Simulation summary

## ordered Mg$_{0.5}$Zn$_{0.5}$O (space group P3m1, no. 156)
r2SCAN results
calculated smallest direct gap: 2.411 eV
experiment: Mg0.5Zn0.5O (alloy, P63mc): band gap 4.5 eV (film)

## GeBiSbTe4 (space group R3m), +4.5% shear deformation between [1-100] and [11-20]
rev-vdW-DF2 results
average nearest-neighbour interatomic distance: 2.986 Å
shortest Sb–X distance (X in the first shell): 3.010 Å
longest Sb–X distance (X = first-shell neighbor): 3.181 Å